Calculated properties

r²SCAN+D3(BJ) run on 4Ha-tantalum(IV) selenide, nanosheet, layer count 3 (remark: doubtful: the cells may differ in a second way, such as a distortion that only some of them made, so their differences needn't come from the stated change) finished: WF = 5.6 eV [expt.: TaSe2 (P63/mmc): work function = 5.5 eV (film, 4 layers, in-situ ultraviolet photoemission)]
vdW-DF2 run on Sc₅Ru₄Ga(101) surface in P4/mmm, #123, 9.4 Å thick film finished: WF = 4.0 eV
HSE run on Sc₅Si₃(101) surface in I4/mcm, #140, 7.1 Å thick film finished: WF = 3.5 eV
HSE12s run on SrIr2SnSb in P4/nmm, (100) surface, 4.4 Å film finished: WF = 3.7 eV
r²SCAN+SOC run on Ti₂W(010) surface in P2₁/m, #11, 11.2 Å thick film finished: WF = 4.4 eV
optB88-vdW run on Rh₅NiIn₆(001) surface in P2/m, #10, 20.5 Å thick film finished: WF = 4.5 eV
r²SCAN+SOC run on ScAg₄(110) surface in I4/m, #87, 13.8 Å thick film finished: WF = 4.2 eV
SCAN+rVV10 run on Hf2NbTe2 in I4/mmm, sheet, 3 layers finished: WF = 4.0 eV